Calculated properties

compound & symmetry & case & method & remark & highest Γ-point phonon frequency [cm⁻¹] & expt. \\
\hline
Ag3NbS2TeSe & Cm & - & DFT (PBEsol) & without LO-TO splitting & 387 & - \\
tetragonal Ag2IrNiCu2Al2 & P-4m2 & - & DFT (PBEsol) & without LO-TO splitting & 279 & - \\
tetragonal YInAl2N4 & I-4 & under biaxial strain of +3% in the (001) plane & r2SCAN meta-GGA & without LO-TO splitting & 685 & - \\
monoclinic In5Ga & C2/m & - & r2SCAN meta-GGA & without LO-TO splitting & 125 & - \\
infinite-layer SrCuO2 & P4/mmm & +4.5% shear strain between [110] and [001] & DFT (PBEsol) & without LO-TO splitting & 518 & unstrained SrCuO2 (Cmcm): highest zone-centre phonon 580 cm⁻¹ (single crystal, polarized far-infrared reflectivity fit) \\
GaAl3AsSb3 & P3m1 & - & DFT (PBEsol) & without LO-TO splitting & 349 & - \\
rhombohedral LaAlCO & R-3m & - & DFT (PBEsol) & without LO-TO splitting & 737 & - \\
CsBaBr3 & Pnma & on the lattice of CsPbBr3 & r2SCAN meta-GGA & without LO-TO splitting & 163 & - \\
rhombohedral V2CGa & R-3m & - & SevenNet-0 (machine-learned potential) & without LO-TO splitting & 506 & - \\
tetragonal TaNb2W3 & P4/mmm & - & PET-OMat-S (machine-learned potential) & without LO-TO splitting & 234 & - \\
tetragonal Zr2TiAu & P4/mmm & under biaxial strain of -1.6% in the (100) plane & EAM (force field) & without LO-TO splitting & 237 & - \\
rhombohedral Sr2Pd3Ge & R-3m & - & HSEsol & without LO-TO splitting & 201 & - \\
trigonal Sn2Ge7Si3 & P3m1 & - & DFT (PBEsol) & doubtful: differences from other cells or methods may come from unequal k-meshes, smearings or other settings; without LO-TO splitting & 445 & - \\
rhombohedral Mg2Hg2ZnTe5 & R3m & - & DFT (PBEsol) & without LO-TO splitting & 269 & - \\
tetragonal KIn4I5 & I4/m & - & r2SCAN meta-GGA & without LO-TO splitting & 114 & - \\
monoclinic CuInSn & P2/m & - & DFT (PBEsol) & without LO-TO splitting & 157 & - \\